According to GGA-PBE, intermetallic W₂Mo (Fmmm) (uniaxially strained by +3% along [100]) has a volume of 16.3 Å³ per atom.

At the PET-OMat-S (machine-learned potential) level, La₂ZnTi₃O₁₀ (lanthanum zinc titanium oxide) (I4̄m2) shows a volume of 12.6 Å³ per atom.

At the r²SCAN level, LiO₄I (I4₁/a) shows a volume of 12.2 Å³ per atom. When LiO4I (P21/c) is measured, the volume is 14.40 Å³/atom (diffraction).

According to GGA-PBE, ZrTi3O8 (P3m1) has a volume of 26.2 Å³ per atom.